Computed values

Sr3ScNiO6 in R-3c / PBE+U / theoretical band gap on the k-point mesh, which may exceed the true gap (0 if below 0.1 eV): 0.00 eV
SnCuO2 in P4mm / PBE+D3 (remark: doubtful: it includes the strain energy of another functional's geometry) / ΔE_f: -0.79 eV atom⁻¹
Mn3Al in Fm-3m / GGA-PBE (remark: not the ground state) / incompressibility: 175 GPa
GeSe, sheet, +3% biaxial strain in its plane / HSE / VBM depth below vacuum: 4.97 eV
GaBNP in P3m1 / GW (G0W0@PBE) / theoretical band-gap energy: 1.41 eV
AgPbLaTeO6 in F-43m / GGA-PBE / lowest zone-center optical phonon frequency (negative if imaginary): -249.1 cm⁻¹
Ta2IrCo5 in Amm2, biaxial ε_∥ = -3.6%, (010) plane / GGA-PBE / theoretical band-gap energy: 0.00 eV
Eu3STe2 in P-3m1 / WC / net spin moment: 3.49 μ_B/atom
Ta2Ti2CN3 in Pmm2, in the unit cell of Hf2Ti2CN3 / GGA-PBE / mean distance to the closest neighbouring atom: 2.187 Å / average nearest-neighbor distance at the 6-coordinate Ta site: 2.233 Å
InScAl2N4 in Pmm2, on the lattice of InGaAl2N4 / GGA-PBE / mean distance to the closest neighbouring atom: 1.925 Å / average nearest-neighbor distance at the 3-coordinate Sc site: 2.081 Å
ordered Hg0.5Zn0.5Se in R3m, biaxial ε_∥ = -1%, (0001) plane / GGA-PBEsol (remark: without LO-TO splitting) / ω_max(Γ): 212 cm⁻¹
Y3ScO6 in P3m1 / MACE-MPA-0 (machine-learned potential) / average volume per atom: 13.3 A^3/atom
wurtzite AlSb / GGA-PBEsol / average volume per atom: 29.3 A^3/atom [lab value: AlSb (F-43m): volume 28.86 Å³/atom (diffraction)]
alpha-Sn / GGA-PBE (remark: without LO-TO splitting) / ω_max(Γ): 175 cm⁻¹ [lab value: Sn (alpha (diamond cubic), Fd-3m): highest zone-centre phonon 196.7 cm⁻¹ (film, 300 K, Raman mapping)]
ZrCoBi in F-43m, -1.5% strain applied along the [110] axis / DFT-LDA / average volume per atom: 18.8 A^3/atom
Ga5AlAs6 in P3m1, -1.6% strain applied along the [1-100] axis / PBE+D3(BJ) (remark: doubtful: the gap is so narrow that the bands may be inverted) / hole effective mass (harmonic mean over directions): 0.050 m0
Fe2CoPd in P4mm / GGA-PBEsol / net spin moment: 1.88 μ_B/atom
CaH12O6Br2 in P321 / AM05 / hole effective mass (harmonic mean over directions): 1.353 m0
SnZnTe2 in R-3m, pressurized to 2 GPa / GGA-PBEsol / unit cell dimension a: 4.141 Å / unit-cell parameter c: 20.53 Å / theoretical density: 7.176 g/cm^3 / mean distance to the closest neighbouring atom: 2.889 Å / minimum distance from Te to its nearest neighbors: 2.833 Å / longest Te–neighbour distance in the first coordination sphere: 3.055 Å
FeTe in F-43m / SevenNet-0 (machine-learned potential) (remark: not the ground state) / average volume per atom: 26.7 A^3/atom [lab value: FeTe (P63/mmc): volume 17.67 Å³/atom (diffraction)]
AlIn2GaO6 in R3 / GGA-PBEsol / ΔE_f: -2.07 eV atom⁻¹
SrMg2Bi2 in P-3m1 / DFT-LDA / ΔE_f: -0.67 eV atom⁻¹
LaZrNO2 in I212121 / r²SCAN / hole effective mass (harmonic mean over directions): 1.263 m0
NaBiS2 in R-3m, +2.25% (0001) biaxial strain, out-of-plane dimension fixed / DFT-LDA / theoretical band-gap energy: 1.23 eV [lab value: NaBiS2 (alloy, Fm-3m): band gap 1.4 eV (nanostructure, optical absorption)]
Cd2PbGeAs4 in I-4 / PET-OMat-S (machine-learned potential) (remark: without LO-TO splitting) / ω_max(Γ): 231 cm⁻¹
PAsO4 in Cmcm / r2SCAN+D3(BJ)-ATM / incompressibility: 89 GPa
Ge2CO2 in I-4m2, -3% biaxial strain in the (001) plane, other dimensions held / DFT-LDA / theoretical minimum direct band gap: 1.967 eV
c-BP / GGA-PBE / ε(0): 9.3 [lab value: static permittivity 11]
MnSe in I-4m2, -2.4% biaxial strain in the (110) plane / GGA-PBE / average volume per atom: 24.1 A^3/atom [lab value: unstrained MnSe (P63mc): volume 24.70 Å³/atom (diffraction)]
rock-salt SnS in Fm-3m / r²SCAN / VRH shear modulus G: 33.32 GPa / aggregate Young's modulus Y (VRH): 84.04 GPa / elastic stiffness coefficient c11: 143.5 GPa / elastic stiffness coefficient c12: 16.17 GPa / elastic stiffness coefficient c44: 20.94 GPa / VRH Poisson's ratio: 0.261 [lab value: SnS (Pnma): shear modulus 23.11 GPa (polycrystal, 97% dense, ultrasonic speeds), Young's modulus 39.6 GPa (ultrasonic pulse echo), Poisson's ratio 0.251 (polycrystal, 97% dense, ultrasonic longitudinal and transverse speeds)]
ordered ZnS0.6Se0.4 in R3m, biaxial ε_∥ = +3%, (10-10) plane / Stillinger-Weber (force field) / strain energy: 13.80 meV/atom / direction-averaged in-plane stress σ_ip (positive for tension): 3.431 GPa
Pb2ZrSnO6 in Amm2, biaxial ε_∥ = -0.75%, (100) plane / GGA-PBEsol / theoretical band-gap energy: 2.26 eV